Formula, Symmetry, System, Method, Remark, Result, measured
Hf1 O6 Sr2 Ti1, P4/mmm, -, GGA-PBEsol, doubtful, energy of formation -3.4 eV/atom, -
Hf2 O6 Pb1 Sr1, P4/mmm, -, SevenNet-0+D3(BJ) (machine-learned potential), -, lowest optical phonon at the zone centre (negative if imaginary) -95.39 cm⁻¹, -
TiAl, P-6m2, -1.6% biaxial strain in the (11-20) plane, r²SCAN, -, lowest optical phonon at the zone centre (negative if imaginary) 176.8 cm⁻¹, -
La1 Lu1 O6 Sc2, P-3m1, ε_biax = +1% in the (0001) plane, r²SCAN, -, lattice constant a 3.677 Å; lattice constant c 12.19 Å; density 5.815 g/cm³; mean distance to the nearest neighbour 2.114 Å; shortest distance from Sc to its first shell of neighbours 2.018 Å; longest distance from Sc to its first shell of neighbours 2.123 Å, -
Hf1 O8 Sn1 V2, I-42m, -, r²SCAN, -, largest spin moment on one atom 1.130 μB, -
trinickel boride, Pnma, "+2.4% [010] uniaxial strain, lateral dimensions fixed", GGA-PBEsol, -, theoretical band gap 0.0 eV, "unstrained Ni3B (Pnma): band gap = 0 eV (a metal, no gap)"
Ga2 In1 N5 Sc2, R-3m, at the lattice parameters of Sc2InAl2N5, LAK, -, mean electron mass 0.54 m_e, -
hcp Co, P63/mmc, -, GGA-PBEsol, -, volume 10 Å³/atom, volume = 11.08 Å³/atom (diffraction)
Cd1 Mo1 O6 Te1, -, isolated sheet, LDA, -, ionization energy 8.3 eV, -
potassium tetrafluorochlorate(III), I4/mcm, -, GGA-PBEsol, without LO-TO splitting, top optical phonon 549 cm-1, -
Be1 Se2 Sn1, R-3m, -, MS2, -, density of states within about 0.2 eV of the Fermi level 0.178 states/eV per atom; mean Fermi velocity 5.452 10⁵ m/s, -
In4As3Sb, Cm, -1.6% uniaxial strain along [100], GGA-PBEsol, -, volume 30 Å³/atom, -
Au1 Cu1 Sn2, P3m1, ε_biax = -2.4% in the (0001) plane, GGA-PBEsol, doubtful, energy relative to the unstrained cell 13.86 meV/atom, -
Co1 Pt2 Rh1, C2/m, -, GGA-PBEsol, -, energy of formation 0.0 eV/atom, -
C5 Si1, P-3m1, -, GGA-PBEsol, -, elastic constant C13 89.65 GPa; elastic constant C33 884.8 GPa; elastic constant C44 267.3 GPa; Poisson's ratio (Hill average) 0.143; Vickers hardness (empirical estimate) 45.12 GPa; longitudinal speed of sound in a polycrystal 14.54 km/s, -
h-boron nitride, -, uniaxial strain ε = +0.5% along [1-100], LDA, -, volume 9 Å³/atom, unstrained BN (P63/mmc): volume = 9.04 Å³/atom (diffraction)
C1 Hf1 Si1 W1, R3m, -, r²SCAN, -, volume 14 Å³/atom, -
C8 Ge1 Si7, P3m1, -, PET-OMat-S (machine-learned potential), -, bulk modulus 205 GPa, -
B2 Fe1 Ni1, Amm2, ε_biax = -1% in the (001) plane, MACE-MPA-0 (machine-learned potential), -, volume 8 Å³/atom, -
zinc tin trioxide, P2/c, ε_biax = -2% in the (001) plane, GGA-PBE, -, longest distance from Zn to its first shell of neighbours 2.392 Å; strain normal to the (001) plane 1.457 %, -
Co6 Ga2 Mn3 Sn1, P-3m1, uniaxial strain ε = -3.6% along [0001], GGA-PBEsol, "doubtful: the average over energy may be far from the value at the Fermi level itself, and can even change the other way", spin polarisation near the Fermi level 58.77 %, -
Ge1 O8 Si2 Sn1, P1, -, r2SCAN+D3(BJ)-ATM, -, mean electronic relative permittivity 2.588; long-wavelength refractive index (mean over directions) 1.609, -
Ge1 Pd1 Pt1 Si1, Pm, -, GGA-PBE, -, density of states within about 0.2 eV of the Fermi level 0.304 states/eV per atom, -
Ag6 Cl8 Mg1, Fm-3m, ε_biax = -0.8% in the (110) plane, PET-OMAD-S (machine-learned potential), -, volume 21 Å³/atom, -